First-principles data

## Ti2RhAl8 (P4/mmm)
GGA-PBEsol results
remark: without LO-TO splitting
top optical phonon: 373 cm-1

## MgHgZn2Te4 (P-4m2)
HSE results
remark: without LO-TO splitting
top optical phonon: 282 cm-1

## monoclinic Ag₄SbSn (C2/m)
GGA-PBEsol results
remark: without LO-TO splitting
top optical phonon: 176 cm-1

## orthorhombic Ir₂Mn (Cmmm), +1.2% uniaxial strain along [010]
r²SCAN results
remark: without LO-TO splitting
top optical phonon: 252 cm-1

## rhombohedral CaSe₂Sn (R3̄m)
DFT-LDA results
remark: without LO-TO splitting
top optical phonon: 216 cm-1

## CSe2 (R-3c)
HSE06+D3(BJ) results
remark: without LO-TO splitting
top optical phonon: 1353 cm-1

## α-oxygen (O)
HSE06+D3 results
remark: without LO-TO splitting
top optical phonon: 1733 cm-1

## rhombohedral HILu (R3̄m)
rVV10 results
remark: without LO-TO splitting
top optical phonon: 1135 cm-1

## trigonal Se (P3₁21), +1.5% shear strain between [11-20] and [0001]
r2SCAN+D3(BJ) results
remark: without LO-TO splitting
top optical phonon: 234 cm-1
observed: unstrained Se (trigonal, P3121): highest zone-centre phonon = 237 cm⁻¹ (A1 mode, Raman scattering)

## tetragonal CoIn₂Ni (P4/mmm)
r²SCAN results
remark: without LO-TO splitting
top optical phonon: 191 cm-1

## tetragonal F₂K (I4/mmm)
r²SCAN results
remark: without LO-TO splitting
top optical phonon: 433 cm-1

## Pt3Ag2Cu (P-3m1)
r²SCAN results
remark: without LO-TO splitting
top optical phonon: 236 cm-1

## CuBC4N4 (P-43m)
BLYP results
remark: without LO-TO splitting
top optical phonon: 2272 cm-1

## monoclinic ordered Cu₂HgSi₀.₅Ge₀.₅S₄ (Pm), +0.5% uniaxial strain along [100]
HSE results
remark: without LO-TO splitting
top optical phonon: 515 cm-1

## MgYNi2Bi2 (P-3m1)
GGA-PBEsol results
remark: without LO-TO splitting
top optical phonon: 245 cm-1

## orthorhombic AsCaP₃Pd₂ (Imm2), +2.4% biaxial strain in the (001) plane, other dimensions held
BEEF-vdW results
remark: without LO-TO splitting
top optical phonon: 442 cm-1

## rhombohedral ordered In₀.₈Ga₀.₂As₀.₆Sb₀.₄ (R3m), at 6 GPa
GGA-PBEsol results
remark: without LO-TO splitting
top optical phonon: 242 cm-1

## orthorhombic ordered In₀.₂Al₀.₈As₀.₈Sb₀.₂ (Imm2)
GGA-PBEsol results
remark: without LO-TO splitting
top optical phonon: 364 cm-1

## tetragonal Al₂MoNi₃ (P4/mmm)
GGA-PBEsol results
remark: without LO-TO splitting
top optical phonon: 330 cm-1

## cubic Cu₂GaTi (F4̄3m)
GGA-PBEsol results
remark: without LO-TO splitting
top optical phonon: 280 cm-1

## Mg3HgS4 (Cmmm)
PET-OMat-S (machine-learned potential) results
remark: without LO-TO splitting
top optical phonon: 302 cm-1

## VWGe2Si2 (C2/m)
PET-MAD-S 1.6 (machine-learned potential) results
remark: without LO-TO splitting
top optical phonon: 379 cm-1

## monoclinic BaCdSe₄Sn₂ (C2/m), on the lattice of PbCdSn2Se4
PET-OMat-S (machine-learned potential) results
remark: without LO-TO splitting
top optical phonon: 162 cm-1

## orthorhombic Ca₃GeO (Imma), +1.5% biaxial strain in the (001) plane
GGA-PBEsol results
remark: without LO-TO splitting
top optical phonon: 373 cm-1

## Rh2O3(II)-type Ga₂O₃, +2% uniaxial strain along [001], other dimensions held
r²SCAN results
remark: without LO-TO splitting
top optical phonon: 706 cm-1
observed: Ga2O3 (C2/m): highest zone-centre phonon = 767 cm⁻¹ (at room temperature, by Raman scattering, on a single crystal)

## MgScNi4 (F-43m)
GGA-PBEsol results
remark: without LO-TO splitting
top optical phonon: 357 cm-1

## tetragonal BaCsP (P4/nmm)
GGA-PBEsol results
remark: without LO-TO splitting
top optical phonon: 202 cm-1

## C (Fd-3m), -2.4% uniaxial strain along [111]
GGA-PBEsol results
remark: without LO-TO splitting
top optical phonon: 1380 cm-1
observed: unstrained C (diamond, Fd-3m): highest zone-centre phonon = 1332.3 cm⁻¹ (triply degenerate, only first-order mode, Raman)

## rucklidgeite (PbBi2Te4) (R-3m)
GFN1-xTB (tight binding) results
remark: without LO-TO splitting
top optical phonon: 190 cm-1

## hexagonal Ru₃V (P6₃/mmc)
HSE results
remark: without LO-TO splitting
top optical phonon: 259 cm-1

## La2AuGe (Amm2)
GGA-PBEsol results
remark: without LO-TO splitting
top optical phonon: 153 cm-1

## tetragonal AgCaGe₂Pt (I4̄m2)
r²SCAN results
remark: without LO-TO splitting
top optical phonon: 238 cm-1